Calculated properties

indium monotelluride (#160) / RPBE+D3 / formation enthalpy: -0.4 eV/atom [expt.: InTe (I4/mcm): formation enthalpy = -71.2 kJ/mol (298.15 K, direct synthesis in a calorimetric bomb)]
ordered Al1.5Ga0.5O3 (#148), neutral vacancy on the Al sublattice (site 1 of 2), periodic cell with 40 atoms / PBE+D3 / total spin moment per cell: 3 Bohr magnetons / highest spin magnetic moment among all atomic sites: 0.269 Bohr magnetons
ZrScBC2 (#63) / DFT (LDA) (remark: doubtful: it includes the strain energy of another functional's geometry) / ΔE_mix vs. I4/mmm Sc2BC2 and I4/mmm Zr2BC2: -30.78 meV/atom
Pb3C2Ge (#156) / PET-OMAD-S (machine-learned potential) / formation enthalpy: 1.2 eV/atom
full-Heusler Ni2MnSn, (110)-oriented surface, t_film = 8.4 Å / DFT-PBEsol / surface energy: 1.5 J/m2
ScAlCTe (#160), (11-20)-oriented surface, t_film = 7.6 Å / MACE-MPA-0 (machine-learned potential) / surface energy: 0.5 J/m2
BaAlBTiO6 (#146) / DFT-PBE (remark: doubtful) / m_h* (harmonic average over directions): 6.589 m₀
ZrSnGe4Si2O16 (#8) / rigid-ion Morse (force field) / highest zone-center phonon frequency of the computed cell: 987.4 cm-1 / ΔE_mix vs. Pm SnGe2SiO8 and Pm ZrGe2SiO8: 0.347 meV/atom
face-centered cubic palladium, (001)-oriented surface, t_film = 9.8 Å / DFT-PBE / workfunction: 5.1 eV [expt.: Pd (fcc, Fm-3m): work function = 5.12 eV]
NiSi, (100) film, about 10 Å thick, with Ge for the outermost Si / DFT-PBE / DOS within ~0.2 eV of E_F: 0.439 states/eV per atom
HfO2 (Pbca) / DFT-PBEsol / computed direct band gap: 4.019 eV [expt.: HfO2 (phase not stated): smallest direct gap = 5.9 eV]
W2S3Se (Cm), sheet, 1 layer / HSE06@PBE (remark: doubtful) / CBM depth below vacuum: 3.6 eV
Pd3Sb2Se2 (#12) / DFT-PBE / crystal density: 7.958 g/cm³ / average nearest-neighbor distance ⟨d_NN⟩: 2.576 Å / unit-cell parameter a: 11.79 Å / b: 8.394 Å / c-axis lattice parameter: 8.345 Å / ∠(a, c) of the conventional cell: 133.3 °
CsScMoWO8 (#156) / DFT-r2SCAN / v_t (polycrystal): 2.187 km s⁻¹ / Debye temperature Θ_D from the average sound velocity: 265.9 K
ordered CdSe0.25Te0.75 (#8), (010)-oriented surface, t_film = 6.9 Å / r²SCAN+D3(BJ) / computed direct band gap: 2.055 eV
Ge3N4 (I-43d), neutral N vacancy, 28-atom cell, Ge-rich / DFT-PBE / ΔE_f: 2.3 eV